Computed values

ZnSn2O5 [Cmcm], Li(Zn) defect, in the growth that favours it most by r²SCAN with HSE06 band edges → formation energy (charge +1, Fermi level at VBM) 0.71 eV, formation energy (charge 0, Fermi level at VBM) 1.51 eV, formation energy (charge -1, Fermi level at VBM) 2.39 eV
alpha-Al2O3, F(O)–C(Al) complex by r²SCAN (remark: C_Al–F_O(-4) can rearrange into a lower defect; C_Al–F_O(-4) has rearranged away from the named sites; C_Al–F_O(-4) may not be converged; C_Al–F_O can rearrange into a lower defect; the host may rearrange around C_Al(-3)) → binding energy Eb (positive means attraction) for (C(Al)-F(O))^{4-} from C(Al)^{3-} + F(O)^{-} 5.59 eV
MnSn2NbO8 [Cmmm], (100) surface, ending in 2 O over MnSn2NbO4 by r²SCAN+U → energy of occupied surface states above the valence band maximum 0.47 eV, azimuthally averaged tensile surface stress 0.2 N/m
Ruddlesden-Popper Sr2TiO4 [I4/mmm], H(i) defect, in the growth that favours it most by r²SCAN with HSE06 band edges (remark: further charges may be stable) → formation energy (charge +1, Fermi level at VBM) -1.65 eV, formation energy (charge -1, Fermi level at VBM) 5.18 eV
Ba2CrO4 [P21/c], (001) surface, ending in Ba over O, pattern: 1 of 2 that end so by r²SCAN+U → outward shift δz of outer Ba atoms with respect to mid-slab -0.17 Å
GaS2 [P-1], (10-1) surface, ending in S over Ga, from the bulk band edges by HSE06 → CBM depth below vacuum 4.30 eV
zinc-blende GaP [F-43m], Si on Ga's site next to Si on Ga's site by r²SCAN → lowest obtained energy ΔE_min at 5.45 Å defect spacing and charge +2, measured from the closest-pair configuration -0.14 eV
GeSiS3 [P2_1/c], S(i) defect, in the growth that favours it most by r²SCAN+rVV10 with HSE06 band edges (remark: further charges may be stable) → formation energy (charge +2, Fermi level at VBM) 0.49 eV, formation energy (charge +1, Fermi level at VBM) 1.34 eV, formation energy (charge 0, Fermi level at VBM) 1.61 eV, formation energy (charge -2, Fermi level at VBM) 4.10 eV
monoclinic HfO2, F(i)–Al(Hf) complex by r²SCAN (remark: Al_Hf–F_i can rearrange into a lower defect) → metastable ε(-/2-) − Ev 1.12 eV
SrCa2Ag2Al7 [R-3m], (01-12) surface, ending in AgAl2 over Ca by r²SCAN → outward shift δz of outer Ag atoms with respect to mid-slab -0.12 Å, outward shift δz of outer Al atoms with respect to mid-slab -0.11 Å
β-Ga2O3 [C2/m], F on O's site next to Hf on Ga's site by HSE06 → binding energy Eb (positive means attraction) for (F(O)-Hf(Ga))^{2+} from F(O)^{+} + Hf(Ga)^{+} -0.64 eV
KNaS [Pnma], Mg(Na) defect by r²SCAN with HSE06 band edges → ε(+/0) − Ev 3.54 eV, donor ionization energy (+/0) 0.07 eV
ScAlTeO6 [P-31c], V(Te) defect by r²SCAN with HSE06 band edges (remark: further charges may be stable) → zero-phonon line (ZPL) for electron capture at q = -1 2.67 eV, relaxation energy for electron capture in charge state -1 1.16 eV, mean phonon energy ħω for electron capture at q = -1 63 meV, lower limit of the Huang-Rhys parameter for electron capture at q = -1 18.3, classical barrier for electron capture by multiphonon emission at a center of charge -1 0.49 eV, PL peak position for radiative electron capture by the -1 charge state 1.51 eV
rock salt MgS, S vacancy hopping, q=+2 by RPA+ on r²SCAN's orbitals (remark: not checked against measurements) → migration energy for a nearest-neighbour jump of 3.68 Å 1.85 eV
zinc blende BN, Li diffusing interstitially, q=+1 by HSE06 → migration barrier for 3D diffusion 1.78 eV
GaTeCl [Pnnm], Te(i) defect, in the growth that favours it most by r²SCAN+rVV10 with HSE06 band edges (remark: further charges may be stable) → formation energy (charge +4, Fermi level at VBM) -0.07 eV, formation energy (charge +3, Fermi level at VBM) -0.01 eV, formation energy (charge +2, Fermi level at VBM) 0.25 eV, formation energy (charge +1, Fermi level at VBM) 0.99 eV, formation energy (charge 0, Fermi level at VBM) 1.80 eV, formation energy (charge -1, Fermi level at VBM) 4.51 eV
LuTaO4 [I4_1/a], F(O) defect by r²SCAN with HSE06 band edges → ε(+/0) − Ev 4.84 eV, donor ionization energy (+/0) 1.17 eV
ordered Mg0.5Cd0.5GeAs2 [I-4], V(As) defect by r²SCAN+rVV10 with HSE06 band edges → zero-phonon line (ZPL) for electron capture at q = 0 0.72 eV, relaxation energy for electron capture in charge state 0 0.18 eV, mean phonon energy ħω for electron capture at q = 0 21 meV, lower limit of the Huang-Rhys parameter for electron capture at q = 0 8.8, classical barrier for electron capture by multiphonon emission at a center of charge 0 0.39 eV, PL peak position for radiative electron capture by the 0 charge state 0.53 eV
ordered Mg0.5Zn0.5Te [I-42d], N(Te) defect by r²SCAN+rVV10 with HSE06 band edges → acceptor ionization energy (0/-) 0.11 eV, Ec − ε(0/-) 2.68 eV
Y3CoAlS7 [P6_3], (10-10) face, top layer a half layer of Co, then S, S, S, Y, Y, S, AlS, Y, S, S, S, S, Y, AlS, S, Y, Y, S, S, S and 2 Co, from the bulk band edges by HSE06 → ionisation energy 6.42 eV
celsian (BaAl2Si2O8), (11-1) face, top layer AlSi, then 2 O by r²SCAN → energy of occupied surface states above the valence band maximum 1.36 eV, depth of empty surface states below the conduction band minimum 0.53 eV, azimuthally averaged tensile surface stress -0.3 N/m
Cd2(SO4)(OH)2 [C2/c], O(i) defect, in the growth that favours it most by r²SCAN with HSE06 band edges → defect formation energy with EF halfway between the VBM and CBM 2.74 eV
Pr2MoB2O9 [P-1], V(B) defect, site 2i at 0.24 0.75 0.84, in the growth that favours it most by r²SCAN with HSE06 band edges (remark: further charges may be stable) → formation energy (charge -3, Fermi level at VBM) 12.25 eV
La5Mo2O12 [P1], (010) face, top layer O (out of 4 O), then LaMo2O4, from the bulk band edges by r²SCAN+U → ionisation energy 5.32 eV
La2AgBiS5 [Pnma], (101) face, top layer 2 S, then S by r²SCAN → surface energy γ 0.67 J m⁻²
ordered Hf0.25Zr0.75N [Pm-3m], (210) face, top layer HfZrN2, then Zr2N2 by r²SCAN → workfunction 2.51 eV
CaGeO3 perovskite [Pnma], Sb(Ge) defect by r²SCAN with HSE06 band edges → ε(+/0) − Ev 3.86 eV, donor ionization energy (+/0) 0.02 eV
MgP4 [P2_1/c], S(P) defect, site 4e at 0.25 0.21 0.75, in the growth that favours it most by r²SCAN with HSE06 band edges → formation energy (charge +1, Fermi level at VBM) 0.70 eV, formation energy (charge 0, Fermi level at VBM) 1.73 eV, formation energy (charge -1, Fermi level at VBM) 2.90 eV
Ca2SiO4 [P2_1/c], (011) face, top layer CaO, then Ca, from the bulk band edges by HSE06 → ionisation energy 6.36 eV
Y2OS2 [P21/c], O on S's site, site 4e at 0.18 0.63 0.58 by r²SCAN with HSE06 band edges → luminescence band width at 300 K for capture of an electron by the defect with charge +1 0.47 eV
K2Te3 [Pnma], (210) surface, ending in KTe over Te by r²SCAN+rVV10 → calculated surface bandgap Eg 0.82 eV
ordered ZrSe0.5S1.5 [C2/m], (40-1) face, top layer Se, then S, Zr and S, from the bulk band edges by r²SCAN+rVV10 → ionisation energy 6.26 eV [measured: ZrSe0.5S1.5 (alloy, P-3m1): ionisation energy = 6.74 eV ((001) face, photoemission threshold)]